Computed values

According to r2SCAN meta-GGA, Ti2AlC MAX phase in P63/mmc (+4.5% biaxial strain in the (10-10) plane) has a mean atomic volume of 15 A^3/atom.
At the PET-MAD-S 1.6 (machine-learned potential) level, MgSc4Al5 in P4/mmm (-1.5% biaxial strain in the (001) plane) shows a mean atomic volume of 19 A^3/atom.
At the r2SCAN+rVV10 level, VPtSe2Te2 in P-3m1 shows a mean atomic volume of 23 A^3/atom.
According to r2SCAN meta-GGA, La2Y2PtCu3 in Pmm2 (Pmm2 order with 50% unlike pairs) has a mean atomic volume of 23 A^3/atom.
As measured, unstrained CdTe (F-43m) has a volume of 34.01 Å³/atom (diffraction). According to AM05, B1 CdTe (+1.5% biaxial strain in the (110) plane) has a mean atomic volume of 28 A^3/atom.
As measured, unstrained LaCuGa3 (I4mm) has a volume of 19.17 Å³/atom (293 K, diffraction). According to DFT (PBEsol), LaCuGa3 in I4mm (+1% uniaxial strain along [110]) has a mean atomic volume of 19 A^3/atom.
According to PET-MAD-S 1.6 (machine-learned potential), PbHgSSe in R-3m has a mean atomic volume of 25 A^3/atom.
When TiC (Fm-3m) at ambient pressure is measured, the volume is 10.13 Å³/atom (diffraction). At the SCAN level, TiC in P63/mmc (at 2 GPa) shows a mean atomic volume of 11 A^3/atom.
Experiment gives unstrained IrSn4 (I41/acd) a volume of 22.66 Å³/atom (diffraction). According to r2SCAN meta-GGA, PtSn4-type IrSn4 (-2% uniaxial strain along [001]) has a mean atomic volume of 23 A^3/atom.
According to DFT (PBEsol), Sc2PAlO6 in R3 has a mean atomic volume of 11 A^3/atom.
At the PET-OMat-S (machine-learned potential) level, HfTa2Ge2 in P4/mbm (+1% uniaxial strain along [110]) shows a mean atomic volume of 17 A^3/atom.
At the r2SCAN+SOC level, Cu5Hg2Al in I4/mmm shows a mean atomic volume of 14 A^3/atom.
In experiments on unstrained SrAl2O4 (P21), the volume is 13.71 Å³/atom (diffraction). At the DFT (PBEsol) level, alpha-SrAl2O4 (-1.5% biaxial strain in the (010) plane) shows a mean atomic volume of 13 A^3/atom.
Experimentally, unstrained AgCNS (C2/c) has a volume of 18.00 Å³/atom (293 K, diffraction). At the DFT (PBEsol) level, AgCNS in C2/c (-1.5% uniaxial strain along [100]) (remark: doubtful: it relaxed to a cell whose proportions differ from the given one's by over 8%) shows a mean atomic volume of 17 A^3/atom.
Measurements on Se (P21/c) at ambient pressure find a volume of 30.28 Å³/atom (diffraction). At the vdW-DF2 level, Se in R-3m (at 2 GPa) shows a mean atomic volume of 28 A^3/atom.
According to r2SCAN+rVV10, RbKGe2H6 in Pm has a mean atomic volume of 17 A^3/atom.
According to PET-MAD-S 1.6 (machine-learned potential), Sn6Se5Te in P-3m1 has a mean atomic volume of 28 A^3/atom.
According to mBEEF, MgBeSi2As4 in I-4 (-3% biaxial strain in the (001) plane) has a mean atomic volume of 20 A^3/atom.
At the PET-MAD-S 1.6 (machine-learned potential) level, Ga3AlN4 in P3m1 (-0.8% uniaxial strain along [0001]) shows a mean atomic volume of 11 A^3/atom.
At the CHGNet 0.3.0 (machine-learned potential) level, MnFe3Ni12 in P4/mmm shows a mean atomic volume of 11 A^3/atom.
At the HSE06+D3(BJ) level, TaPt2Se3Te3 in Cm (at 8 GPa) shows a mean atomic volume of 20 A^3/atom.
At the PET-OMAD-S+D3(BJ) (machine-learned potential) level, ScZnGaO4 in R3m shows a mean atomic volume of 11 A^3/atom.
According to r2SCAN meta-GGA, BaVCoP2 in I-4m2 (at 3 GPa) has a mean atomic volume of 19 A^3/atom.
According to r2SCAN+D3(BJ), W2ReS6 in P-6m2 has a mean atomic volume of 18 A^3/atom.
According to r2SCAN meta-GGA, Na2AuGaF6 in C2/m has a mean atomic volume of 14 A^3/atom.
According to MACE-MPA-0 (machine-learned potential), W3CrO12 in Cm (+1% biaxial strain in the (001) plane) has a mean atomic volume of 14 A^3/atom.
At the DFT-LDA level, BaSrO2 in P4/mmm shows a mean atomic volume of 18 A^3/atom.
At the MACE-MPA-0 (machine-learned potential) level, RhCo3Ag in R3m shows a mean atomic volume of 13 A^3/atom.
According to HSE06 hybrid DFT, CaSnTeO6 in P312 (+1% uniaxial strain along [1-100]) has a mean atomic volume of 14 A^3/atom.
At the r2SCAN meta-GGA level, LaSr3Pd in I4mm shows a mean atomic volume of 44 A^3/atom.
According to BEEF-vdW, WMoSSe2Te in P3m1 (-2% biaxial strain in the (0001) plane) has a mean atomic volume of 22 A^3/atom.
According to MACE-MPA-0 (machine-learned potential), Zr3Pd4In2 in P-3m1 (at 6 GPa) has a mean atomic volume of 18 A^3/atom.